Computed values

crystal	symmetry	system	observed	method	result
KClF6	R-3m	-	-	DD-RSH-CAM	computed band gap 7.20 eV
rock-salt ZnO	Fm-3m	-	ZnO (P63mc): volume = 11.90 Å³/atom (293 K, diffraction)	SevenNet-l3i5 (machine-learned potential)	volume 10.2 Å³ per atom
Nb$_3$Sb$_2$	R$\bar{3}$m	under 2 GPa	-	DFT-PBEsol	volume 20.5 Å³ per atom
CaCuO2	Cmmm	+3% biaxial strain in the (010) plane	unstrained CaCuO2 (P4/mmm): band gap = 1.5 eV	DFT-PBEsol	computed band gap 0.00 eV
YAgO$_2$	P6$_3$/mmc	-	-	r2SCAN-L	mean electron mass 0.62 electron masses
MgAg$_2$GeSe$_4$	Ama2	-	-	DFT-HSE06	computed band gap 0.00 eV
Ge$_2$C$_3$	C2/m	-	-	MS0	hole mass (harmonic mean over directions) 0.269 m_e; median energy of the optical transitions 6.040 eV
CdHgZn2S4	I-42m	-	-	MACE-MPA-0 (machine-learned potential)	energy of formation -0.59 eV per atom